DFT results

1. CuZnO2 (No. 115): DFT-PBEsol compression modulus 145 GPa
2. TiTaGeSi3 (No. 5), -3.6% (100) biaxial strain: DFT-PBE computed electronic band gap 0.0 eV
3. KNa2BN2 (I4/mmm): DFT (LDA) volumetric mass density 2.391 g/cm3, ⟨dNN⟩ 1.949 Å, unit-cell parameter a 4.102 Å, cell length c 10.23 Å, mean Na-site bond distance (CN = 4) 2.384 Å; vs lab value: a = 4.236, c = 10.301 Å (X-ray powder diffraction)
4. PbSi3O8 (No. 5): DFT-PBEsol mean Pb-site bond distance (CN = 4) 2.065 Å
5. germanium monoselenide, sheet: DFT-PBEsol ionization potential 4.6 eV
6. MgZnO2 (No. 115), (001) in-plane biaxial strain of +2%, no out-of-plane cell relaxation: DFT-PBE (remark: without LO-TO splitting) maximum zone-center phonon frequency (no LO-TO splitting) 482 1/cm
7. MnCoPtNi (No. 47): DFT (LDA) electronic density of states near the Fermi level (within about 0.2 eV) 1.402 states/eV per atom, average vF 2.255 10⁵ m/s, spin polarisation in the vicinity of the Fermi level 13.31 %, maximum site-projected spin moment 2.854 μ_B
8. CaZnCl4, sheet: PBE+D4 electron affinity 3.9 eV
9. rock-salt aluminum antimonide: DFT-r2SCAN volume per atom 24 Å3/atom; vs lab value: AlSb (F-43m): volume 28.86 Å³/atom (diffraction)
10. CoNiSi4 (No. 12): DFT (LDA) electronic density of states near the Fermi level (within about 0.4 eV) 0.186 states/eV per atom
11. ZnSnS3 (R-3): PET-OMat-S+D3(BJ) (machine-learned potential) shear modulus (VRH average) 17.62 GPa, Hill Young's modulus EH 46.69 GPa, C11 133.7 GPa, C12 51.71 GPa, C13 20.66 GPa, C33 37.47 GPa
12. MoRu (No. 187), +0.8% (0001) biaxial strain: DFT-PBE volume per atom 15 Å3/atom
13. tungsten diphosphide (No. 12), +1% (010) biaxial strain: DFT-PBEsol longest W–X distance (X = first-shell neighbor) 3.132 Å, ε⊥ (normal to the (010) plane) -0.583 %
14. Hf2P3I3 (Pm), +2% biaxial strain in the (001) plane, other dimensions held: PBE+D3(BJ) computed minimum direct band gap 0.411 eV
15. TaMo (No. 65), +1.5% (100) biaxial strain: PBE+SOC electronic density of states near the Fermi level (within about 0.2 eV) 0.743 states/eV per atom, average vF 6.288 10⁵ m/s
16. chromium sulfur bromide (No. 59), (010)-layered antiferromagnetic order: optB88-vdW maximum site-projected spin moment 2.938 μ_B, energy referenced to the state obtained from a ferromagnetic (FM) initial guess 53.25 meV per Cr atom; vs lab value: CrSBr (orthorhombic FeOCl-type, Pmmn): ordered moment 3.09 μB (for Cr, 1.8 K, neutron powder diffraction)